formula; symmetry; system; method; remark; result; experiment
MoTe2; -; two-dimensional crystal; PBE; -; "theoretical largest eigenvalue gap in the neighborhood of the Fermi level 1.081 eV; theoretical E_LUMO − E_HOMO 1.081 eV"; -
Sc2GaAlO6; R3; neutral interstitial Al (Al_i), 40-atom cell; PBE0; doubtful: a missing or small moment may come from starting with too little spin, or none; "theoretical largest eigenvalue gap in the neighborhood of the Fermi level 3.303 eV; theoretical E_LUMO − E_HOMO 0.000 eV; total spin magnetic moment of the cell 0.000 Bohr magnetons; maximum atom-resolved spin moment 0.000 Bohr magnetons"; -
AlCl3; -; two-dimensional crystal; PBE; -; "theoretical largest eigenvalue gap in the neighborhood of the Fermi level 5.471 eV; theoretical E_LUMO − E_HOMO 5.471 eV"; -
Ga3Al3As5Sb; P1; -; PBE; -; "theoretical largest eigenvalue gap in the neighborhood of the Fermi level 0.402 eV; theoretical E_LUMO − E_HOMO 0.402 eV"; -
SiGe; Pmc2_1; -; HSE06@PBE; -; "theoretical largest eigenvalue gap in the neighborhood of the Fermi level 1.122 eV; theoretical E_LUMO − E_HOMO 1.122 eV"; Si0.5Ge0.5 (alloy, amorphous): optical gap 1.43 eV (film, hydrogenated a-Si,Ge:H, about 50 at.% Ge, magnetron sputtered, Tauc plot)
NaLi2PS4; I-4; Te substituting for S, 1 in 16; LAK; -; "theoretical largest eigenvalue gap in the neighborhood of the Fermi level 2.291 eV; theoretical E_LUMO − E_HOMO 2.291 eV"; -
HgZnS2; P3m1; neutral Hg vacancy (VHg), 36-atom cell; LDA; -; "theoretical largest eigenvalue gap in the neighborhood of the Fermi level 0.545 eV; theoretical E_LUMO − E_HOMO 0.000 eV"; -
lonsdaleite (C); P63/mmc; -; r2SCAN; -; "theoretical largest eigenvalue gap in the neighborhood of the Fermi level 3.597 eV; theoretical E_LUMO − E_HOMO 3.597 eV"; C (diamond, Fd-3m): band gap 5.5 eV (300 K)
Ga5AlSb6; C222; Si substituting for Sb (SiSb) (next to 1 Al and 3 Ga), 8.33% Si; PBEsol; -; "theoretical largest eigenvalue gap in the neighborhood of the Fermi level 0.352 eV; theoretical E_LUMO − E_HOMO 0.000 eV"; -
Y2GeSiO7; Cm; neutral Si vacancy (VSi), 55-atom cell; PBE0; doubtful; theoretical largest eigenvalue gap in the neighborhood of the Fermi level 3.810 eV; -
YSc2InN4; R3m; neutral Y vacancy (VY), 32-atom cell; PBE0+D3(BJ); doubtful: the moment doesn't fit the electron count, so bands are partly filled on this k-mesh; "theoretical largest eigenvalue gap in the neighborhood of the Fermi level 1.462 eV; theoretical E_LUMO − E_HOMO 0.000 eV; total spin magnetic moment of the cell 1.75 Bohr magnetons; maximum atom-resolved spin moment 0.415 Bohr magnetons"; -
trigonal Se; -; Sb on a lattice site (SbSe), 1 in 27; rev-vdW-DF2; -; "theoretical largest eigenvalue gap in the neighborhood of the Fermi level 0.209 eV; theoretical E_LUMO − E_HOMO 0.000 eV"; undoped Se (hexagonal, P3121): band gap 1.77 eV
ZnCd3O4; P-43m; neutral Cd vacancy, 32-atom cell; HSE06+D3(BJ)-ATM; -; "theoretical largest eigenvalue gap in the neighborhood of the Fermi level 0.676 eV; theoretical E_LUMO − E_HOMO 0.000 eV; total spin magnetic moment of the cell 2 Bohr magnetons; maximum atom-resolved spin moment 0.387 Bohr magnetons"; undoped ZnCd3O4 (alloy, Fm-3m): optical gap 2.8 eV
Ta2O5; Cmmm; Ti substituting for Ta, under +0.8% of biaxial strain in the (001) plane, 1 in 12; optB88-vdW; -; "theoretical largest eigenvalue gap in the neighborhood of the Fermi level 2.196 eV; theoretical E_LUMO − E_HOMO 0.000 eV"; undoped Ta2O5 (phase not stated): band gap 4.2 eV (300 K)
InTe; -; Sn substituting for In (SnIn) in a sheet, 1 in 18; HSE06; -; "theoretical largest eigenvalue gap in the neighborhood of the Fermi level 1.323 eV; theoretical E_LUMO − E_HOMO 0.333 eV; total spin magnetic moment of the cell 1 Bohr magnetons; maximum atom-resolved spin moment 0.146 Bohr magnetons"; -
Mg2CdZnO4; P4/mmm; neutral O vacancy (VO) (next to 2 Cd and 4 Mg), 32-atom cell; PBEsol; -; "theoretical largest eigenvalue gap in the neighborhood of the Fermi level 1.132 eV; theoretical E_LUMO − E_HOMO 1.132 eV"; -
Pb3S2Se; P-3m1; Te substituting for Se, 1 in 4; HSEsol; -; "theoretical largest eigenvalue gap in the neighborhood of the Fermi level 0.383 eV; theoretical E_LUMO − E_HOMO 0.383 eV"; -
4H-SiC; P63mc; -; PBE+D3(BJ); -; "theoretical largest eigenvalue gap in the neighborhood of the Fermi level 2.216 eV; theoretical E_LUMO − E_HOMO 2.216 eV"; band gap 3.26 eV (4H, indirect)
MgZnGeO4; I2_12_12_1; neutral Ge vacancy (VGe), 28-atom cell; PBE; -; "theoretical largest eigenvalue gap in the neighborhood of the Fermi level 1.683 eV; theoretical E_LUMO − E_HOMO 0.460 eV"; -
ReNCl4; I4; neutral Re vacancy (VRe), 24-atom cell; HSE06; doubtful; theoretical largest eigenvalue gap in the neighborhood of the Fermi level 0.956 eV; -
GaAlAsP; I2_12_12_1; -; HSE06; -; "theoretical largest eigenvalue gap in the neighborhood of the Fermi level 2.111 eV; theoretical E_LUMO − E_HOMO 2.111 eV"; -
Be2Al3GaO8; Pm; neutral O vacancy (VO) (site 5 of 8), 42-atom cell; HSE06; -; "theoretical largest eigenvalue gap in the neighborhood of the Fermi level 3.019 eV; theoretical E_LUMO − E_HOMO 3.019 eV"; -
LaOI; P4/nmm; neutral I vacancy (VI), 24-atom cell; HSE06@PBE; -; "theoretical largest eigenvalue gap in the neighborhood of the Fermi level 3.013 eV; theoretical E_LUMO − E_HOMO 0.516 eV; total spin magnetic moment of the cell 1 Bohr magnetons; maximum atom-resolved spin moment 0.036 Bohr magnetons"; undoped LaOI (P4/nmm): optical gap 4.82 eV (powder, diffuse reflectance edge)
CdMnS2; R3m; In substituting for Mn (InMn), 25% In; B3LYP; doubtful: the moment doesn't fit the electron count, so bands are partly filled on this k-mesh; "theoretical largest eigenvalue gap in the neighborhood of the Fermi level 0.639 eV; theoretical E_LUMO − E_HOMO 0.000 eV; total spin magnetic moment of the cell 14.25 Bohr magnetons; maximum atom-resolved spin moment 4.355 Bohr magnetons"; undoped Mn0.5Cd0.5S (alloy): optical gap 2.24 eV (powder, direct-gap plot, (αhν)^2, diffuse reflectance Tauc plot)
wurtzite-derived MgGeN2; -; -; rVV10; -; "theoretical largest eigenvalue gap in the neighborhood of the Fermi level 2.720 eV; theoretical E_LUMO − E_HOMO 2.720 eV"; MgGeN2 (Pna21): band gap 4.28 eV (film, optical transmittance)
Mg2CdZn3O6; R3; neutral interstitial Mg (Mg_i), 24-atom cell; PBE; -; "theoretical largest eigenvalue gap in the neighborhood of the Fermi level 0.895 eV; theoretical E_LUMO − E_HOMO 0.000 eV"; -
HfSiC2; P3m1; -; PW91; -; "theoretical largest eigenvalue gap in the neighborhood of the Fermi level 1.022 eV; theoretical E_LUMO − E_HOMO 1.022 eV"; -
phenacite-type Ge3N4; -; cerium on the germanium site, substituted fraction x = 1/12; PBEsol; doubtful; "theoretical largest eigenvalue gap in the neighborhood of the Fermi level 1.392 eV; theoretical E_LUMO − E_HOMO 1.392 eV"; -
LuYAl2O6; Imm2; neutral Lu vacancy, 40-atom cell; AM05; -; "theoretical largest eigenvalue gap in the neighborhood of the Fermi level 4.657 eV; theoretical E_LUMO − E_HOMO 0.000 eV"; -
NaSbTe2; R-3m; neutral interstitial Te (Te_i), 28-atom cell; PBE; -; "theoretical largest eigenvalue gap in the neighborhood of the Fermi level 0.633 eV; theoretical E_LUMO − E_HOMO 0.633 eV"; undoped NaSbTe2 (alloy, Fm-3m): band gap 0.47 eV
HfThSi2O8; I-4m2; -; HSE06; -; "theoretical largest eigenvalue gap in the neighborhood of the Fermi level 6.468 eV; theoretical E_LUMO − E_HOMO 6.468 eV"; -
Pb3ZrTi2O9; Pmm2; -; HSE06; -; "theoretical largest eigenvalue gap in the neighborhood of the Fermi level 3.342 eV; theoretical E_LUMO − E_HOMO 3.342 eV"; -